Simulation summary

According to HSE06@PBE, alpha-Si₃N₄ (+1% (0001) biaxial strain, out-of-plane dimension fixed) has a computed band gap of 6.0 eV. In experiments on unstrained Si3N4 (P31c), the optical gap is 5.6 eV (powder, diffuse reflectance edge).